{"formula": "Al1 Ga1 O3", "sg": "Pmn21", "case": "under biaxial strain of +0.5% in the (001) plane", "xc": "MACE-MPA-0 (machine-learned potential)", "volume [Å³ per atom]": 15}
{"formula": "CsAlO2 (cesium aluminate)", "sg": "Fd-3m", "xc": "r²SCAN", "volume [Å³ per atom]": 17, "experimental value": "volume = 16.60 Å³/atom (diffraction)"}
{"formula": "HfZrTi2Si4", "sg": "Pm", "xc": "SevenNet-l3i5 (machine-learned potential)", "volume [Å³ per atom]": 16}
{"formula": "Se3 Te1 Zr2", "sg": "Cm", "case": "under biaxial strain of +0.5% in the (100) plane", "xc": "LDA", "volume [Å³ per atom]": 25}
{"formula": "Fe1 Li1 O6 Zr2", "sg": "Pmm2", "case": "under 8 GPa pressure", "xc": "PET-OMat-S (machine-learned potential)", "volume [Å³ per atom]": 12}
{"formula": "Ge1 Ru3", "sg": "Pm-3m", "xc": "PET-OMat-S (machine-learned potential)", "volume [Å³ per atom]": 14}
{"formula": "GaSb (gallium antimonide)", "sg": "P4/mmm", "xc": "PET-OMat-S (machine-learned potential)", "volume [Å³ per atom]": 26}
{"formula": "Cd1 S1 Se1 Zn1", "sg": "P3m1", "xc": "GGA-PBE", "volume [Å³ per atom]": 25}
{"formula": "Ba3 N2 O12 Si6", "sg": "P-3", "case": "ε_[1-100] = -1%, uniaxial", "xc": "r²SCAN", "volume [Å³ per atom]": 14}
{"formula": "alpha-W2C", "sg": "P-3m1", "xc": "PET-OMAD-S (machine-learned potential)", "volume [Å³ per atom]": 12}
{"formula": "La3Ni2B2N3", "sg": "I4/mmm", "case": "-1.2% biaxial strain in the (001) plane", "xc": "GGA-PBEsol", "volume [Å³ per atom]": 14, "experimental value": "unstrained La3Ni2B2N3 (I4/mmm): volume = 14.38 Å³/atom (diffraction)"}
{"formula": "Al1 Ga5 N6", "sg": "Cm", "xc": "PET-OMAD-S (machine-learned potential)", "volume [Å³ per atom]": 11}
{"formula": "HfTiO4 (hafnium titanate)", "sg": "C2", "xc": "optB88-vdW", "volume [Å³ per atom]": 13}
{"formula": "Al1 Cu1", "sg": "Pm-3m", "xc": "GGA-PBE", "volume [Å³ per atom]": 13, "experimental value": "Al1 Cu1 (C2/m): volume = 14.03 Å³/atom (diffraction)"}
{"formula": "CdZnS2", "sg": "P3m1", "case": "+2% biaxial strain in the (0001) plane", "xc": "GGA-PBEsol", "volume [Å³ per atom]": 22}
{"formula": "As1 In3 P2", "sg": "C222", "xc": "GGA-PBE", "volume [Å³ per atom]": 27}
{"formula": "Bi1 P1 Pb2 S6", "sg": "C2/m", "xc": "PET-MAD-S 1.6 (machine-learned potential)", "volume [Å³ per atom]": 23}
{"formula": "B2 Fe1 N3", "sg": "R32", "case": "under biaxial strain of -1.6% in the (0001) plane", "xc": "rev-vdW-DF2", "volume [Å³ per atom]": 9}
{"formula": "C1 Ca1 F1 K1 O3", "sg": "P-6m2", "case": "under biaxial strain of -2% in the (0001) plane", "xc": "PET-MAD-S 1.6 (machine-learned potential)", "volume [Å³ per atom]": 14, "experimental value": "unstrained C1 Ca1 F1 K1 O3 (P-6m2): volume = 14.34 Å³/atom (295 K, diffraction)"}
{"formula": "PbSiGe2", "sg": "P3m1", "case": "+0.8% biaxial strain in the (0001) plane", "xc": "PET-OMAD-S (machine-learned potential)", "volume [Å³ per atom]": 26}
{"formula": "PtTa4C4Sn", "sg": "P3m1", "xc": "r²SCAN", "volume [Å³ per atom]": 16}
{"formula": "Mo1 W2", "sg": "Fmmm", "case": "ε_[010] = -0.75%, uniaxial", "xc": "r²SCAN", "volume [Å³ per atom]": 16}
{"formula": "ZnTe (zinc telluride)", "xc": "GGA-PBE", "volume [Å³ per atom]": 30, "experimental value": "volume = 28.22 Å³/atom (diffraction)"}
{"formula": "hcp Sc", "sg": "P63/mmc", "xc": "GGA-PBEsol", "volume [Å³ per atom]": 24, "experimental value": "volume = 24.81 Å³/atom (diffraction)"}